{"compound": "AlN (aluminium nitride)", "system": "under +2.4% shear between [0001] and [1-100]", "method": "PBE", "remark": "without LO-TO splitting", "highest Γ-point phonon frequency [cm-1]": 708, "measured": "AlN (F-43m): highest zone-centre phonon 646 cm⁻¹ (film, infrared spectroscopic ellipsometry)"}